First-principles data

ZnIn3AsTe4 in P1 | r²SCAN | density 5.562 g/cm³ | mean distance to the nearest neighbour 2.633 Å | lattice constant a 6.199 Å | lattice constant b 7.570 Å | lattice constant c 7.597 Å | mean distance from the Te site to its 3 nearest neighbours 2.787 Å
BaMgGa₂Al in #119 | GGA-PBEsol | elastic constant C33 80.36 GPa | elastic constant C44 50.43 GPa | Poisson's ratio (Hill average) 0.203 | longitudinal speed of sound in a polycrystal 4.613 km/s | transverse speed of sound in a polycrystal 2.817 km/s | elastic Debye temperature 324.8 K
ScAu₂Zn in #225 | PET-OMAD-S (machine-learned potential) | formation energy -0.6 eV/atom
SrBi₂O₄ in #166, +3% strain applied along the [112̄0] axis | CAM-B3LYP | calculated smallest direct gap 6.288 eV
CoAsO₄ in #12, (100) in-plane biaxial strain of +2.4% | MACE-MPA-0+D3(BJ) (machine-learned potential) | energy relative to the unstrained cell 13.94 meV/atom | mean in-plane stress, positive in tension 8.411 GPa
ordered Cd₀.₄Zn₀.₆S₀.₄Te₀.₆ in #160, at 1.5 GPa | r²SCAN | volume 27 Å³/atom
YGeTe₃ in #162 | r2SCAN+D3(BJ) | hole mass (harmonic mean over directions) 0.367 m_e
Pt₃P₂ in #115 | r²SCAN | density of states within about 0.2 eV of the Fermi level 0.595 states/eV per atom | Drude plasma energy (mean over directions) 4.093 eV | Drude plasma energy (in the basal plane) 4.170 eV | Drude plasma energy (along c) 3.934 eV | resistivity times mean free path, ρλ (mean over directions) 13.98 10⁻¹⁶ Ω m² | resistivity times mean free path, ρλ (in the basal plane) 14.99 10⁻¹⁶ Ω m²
CaTlO₆Br in #149 | r²SCAN | volume 13 Å³/atom
TiVZn₄ in #123 | HSEsol+SOC | calculated band gap 0.0 eV
BiScS₃ in #11 | GGA-PBEsol | lowest optical phonon at the zone centre (negative if imaginary) 43.81 cm⁻¹ | mean electronic relative permittivity 8.951 | mean lattice thermal conductivity at 300 K 3.369 W/(m K) | mean lattice thermal conductivity at 300 K with a single isotope of each element 3.374 W/(m K) | long-wavelength refractive index (mean over directions) 2.992
GaAlAsSb in P3m1 | AM05 (remark: doubtful: the gap is so narrow that the bands may be inverted) | hole mass (harmonic mean over directions) 0.126 m_e
AgAlS2 in Pna21, at 4 GPa | HSE | calculated smallest direct gap 3.421 eV [expt.: AgAlS2 (I-42d) at ambient pressure: band gap = 3.13 eV (single crystal, room-temperature gap)]
BeHg₂Se₂Te in #44 | HSE | calculated band gap 0.9 eV
ordered Hf₀.₅Ti₀.₅Ru in #225, under biaxial strain of +2.4% in the (001) plane, other dimensions fixed | r²SCAN (remark: without LO-TO splitting) | highest zone-center phonon 227 cm-1
MgZnCd₅Te₇ in #8, at 3 GPa | MS1 | calculated smallest direct gap 1.369 eV
Ni₃SeO₅ in #146 | rVV10 | formation energy -0.7 eV/atom
Ag2AlBTeSe3 in P1 | PET-OMAD-S (machine-learned potential) | volume 22 Å³/atom
TlTeS in #63, at 4.5 GPa | HISS (remark: doubtful: it relaxed to a cell whose proportions differ from the given one's by over 8%) | volume 25 Å³/atom
BaTa2O6 in P-31m | mBJ (remark: doubtful) | electron effective mass 4.52 m_e
BaPtSn₂Si in #107 | r²SCAN | formation energy -0.7 eV/atom
LiBiF₆ in #149 | HISS+SOC | volume 13 Å³/atom [expt.: LiBiF6 (R-3): volume = 13.55 Å³/atom (diffraction)]
ordered Sr₀.₅Ca₀.₅HfO₃ in #26 | LMBJ | electron effective mass 0.89 m_e
KNaMgZnP2 in Pmm2 | AM05 | volume 22 Å³/atom